Calculated properties

Q: What does r2SCAN give for Mn<sub>2</sub>ZnAl (space group I4/mmm, #139)?
A: The modulus of rigidity (G) is 69 GPa and the Young's modulus E is 169 GPa.

Q: What does r²SCAN+U+rVV10 give for BiTi2O5 (space group C2/m)?
A: The average volume per atom is 13.9 Å^3/atom.

Q: What does r2SCAN give for K5GeO3(NH)(NH2) (space group P-1)?
A: The formation energy is -1.08 eV per atom.

Task: estimate the r²SCAN+U result for V<sub>3</sub>BrF<sub>7</sub> (space group P4<sub>2</sub>/mmc, #131).
Answer: largest site-resolved magnetic moment 1.84 μB, magnetization 0.48 T and energy of the lowest non-ferromagnetic order relative to the ferromagnetic state 5 meV per magnetic atom

Task: estimate the r2SCAN result for Co<sub>4</sub>Ni<sub>8</sub>Zn<sub>3</sub>Ga (space group P4/mmm, #123).
Answer: formation energy -0.11 eV per atom

Q: What does r2SCAN give for the (101) facet of Zr<sub>2</sub>TiN<sub>2</sub> (space group C2/m, #12)?
A: The work function is 2.58 eV.

Task: estimate the HSE06 result for Sr<sub>2</sub>YSbO<sub>6</sub> (space group P2<sub>1</sub>/c, #14).
Answer: calculated minimum direct energy gap 5.85 eV and calculated band gap in the presence of spin-orbit coupling 5.78 eV

Q: What does r²SCAN+rVV10 give for WSb<sub>2</sub>F (space group P3, #143)?
A: The total magnetic moment per atom is 0.00 μB per atom.

Q: What does r2SCAN give for AlF (space group P3, #143)?
A: The formation energy is -2.52 eV per atom.

Task: estimate the r2SCAN result for K3Ti4(CN2)8 (space group P-3m1).
Answer: average volume per atom 13.0 Å^3/atom

Q: What does r2SCAN give for perovskite CaTiO<sub>3</sub> (space group Pnma, #62)?
A: The average volume per atom is 11.1 Å^3/atom.
As measured, it has a volume of 11.18 Å³/atom (298 K, diffraction).

Q: What does r2SCAN give for Sr<sub>4</sub>HfTiO<sub>8</sub> (space group P4/mbm, #127)?
A: The calculated minimum direct energy gap is 2.45 eV.

Q: What does r²SCAN+rVV10 give for MgScSbO<sub>5</sub> (space group P2<sub>1</sub>/c, #14)?
A: The density is 4.87 g cm⁻³, the energy relative to competing phases is 32 meV atom⁻¹ and the E<sub>coh</sub> is 5.60 eV per atom.

Task: estimate the r2SCAN result for PbY<sub>2</sub>ZrO<sub>6</sub> (space group C2, #5).
Answer: average volume per atom 14.2 Å^3/atom

Q: What does r2SCAN give for Ta<sub>5</sub>Ni<sub>2</sub>C<sub>5</sub> (space group I4/mmm, #139)?
A: The modulus of rigidity (G) is 165.2 GPa and the Young's modulus E is 418 GPa.

Q: What does r²SCAN+rVV10 give for SnP<sub>2</sub>S<sub>7</sub> (space group C2/c, #15)?
A: The calculated minimum direct energy gap is 1.65 eV.

Task: estimate the r2SCAN result for Ba<sub>2</sub>As (space group I4<sub>1</sub>/amd, #141).
Answer: average volume per atom 51.0 Å^3/atom
As measured, Ba2As (I4/mmm) has a volume of 38.07 Å³/atom (diffraction).

Task: estimate the r²SCAN+rVV10 result for TiSeF<sub>8</sub> (space group P2<sub>1</sub>/c, #14) (ISPIN = 1).
Answer: formation energy -2.75 eV per atom

Q: What does r2SCAN give for NbInSn (space group P-1)?
A: The total magnetic moment per atom is 0.00 μB per atom.

Q: What does r²SCAN+rVV10 give for Sr<sub>3</sub>Sn<sub>2</sub>S<sub>7</sub> (space group Pbam, #55)?
A: The modulus of rigidity (G) is 29 GPa and the Young's modulus E is 73 GPa.

Task: estimate the r²SCAN+rVV10 result for Ti<sub>3</sub>S<sub>4</sub>F (space group P1, #1).
Answer: density 3.56 g cm⁻³, energy relative to competing phases 54 meV atom⁻¹, E<sub>coh</sub> 5.44 eV per atom and DOS(E<sub>F</sub>) 0.49 per eV per atom

Q: What does r2SCAN give for BaFeRuGe<sub>2</sub> (space group I-4m2, #119)?
A: The compression modulus is 67 GPa.

Q: What does r²SCAN+U give for CsFeO<sub>2</sub> (space group P2<sub>1</sub>3, #198)?
A: The average volume per atom is 18.9 Å^3/atom.

Q: What does PBEsol give for the (100) surface of HfTi (space group Pm-3m)?
A: The E<sub>surf</sub> is 1.77 J/m².

Task: estimate the r²SCAN+U result for NaLaCr<sub>2</sub>O<sub>4</sub> (space group P4/mmm, #123).
Answer: compression modulus 100 GPa

Task: estimate the r2SCAN result for Cu<sub>5</sub>Ti<sub>5</sub>Ta<sub>4</sub>NbO<sub>25</sub> (space group Pnma, #62).
Answer: modulus of rigidity (G) 24 GPa and Young's modulus E 68 GPa

Task: estimate the r²SCAN+rVV10 result for ZrCoNi<sub>2</sub>P (space group Pmm2, #25) (remark: the magnetic order is undecided).
Answer: total magnetic moment per atom 0.51 μB per atom

Q: What does PBEsol+DMFT at 600 K with U = 1 eV, J = 0.1 eV and a fixed double counting give for V2Fe3RuBeSi (space group Pmm2) (u: 1.0, j: 0.1, double counting: fixed, bands: pbesol, kelvin: 600)?
A: The proportion of states on the magnetic ions at the poorer edge of the DMFT band gap, defined as 0 if the gap is absent or set by a broad band is 0.00 %.

Q: What does PBEsol+DMFT at 600 K with a fixed double counting, paramagnetic give for full-Heusler Co<sub>2</sub>VGa (double counting: fixed, kelvin: 600)?
A: The DMFT gap in the paramagnetic phase is 0.0 eV, the DMFT mass enhancement is 2.00, the DMFT Sommerfeld coefficient C<sub>el</sub>/T per formula unit is 38.2 mJ/(mol K²), the DMFT persistent local moment is 0.60 μB and the instantaneous on-site magnetic moment m<sub>inst</sub> (DMFT) is 1.83 μB.

Q: What does the learned potential PET-MAD, at its own relaxed structure and not DFT's give for HfGeAs<sub>2</sub> (space group P2<sub>1</sub>/m, #11)?
A: The equilibrium volume predicted by a machine-learned interatomic potential is 19.70 Å^3/atom, the formation energy from a machine learning potential at its own optimized geometries is -0.488 eV per atom and the machine-learned force field energy above the hull of competing phases at MLFF-optimised geometries is 123 meV atom⁻¹.

Task: estimate the r²SCAN+U result for Cu<sub>5</sub>FeRh<sub>6</sub>O<sub>13</sub> (space group P-6m2, #187).
Answer: Young's modulus E 134 GPa

Q: What does r2SCAN give for SrTa<sub>2</sub>S<sub>6</sub> (space group P-31m, #162) (ISPIN = 1)?
A: The formation energy is -1.38 eV per atom.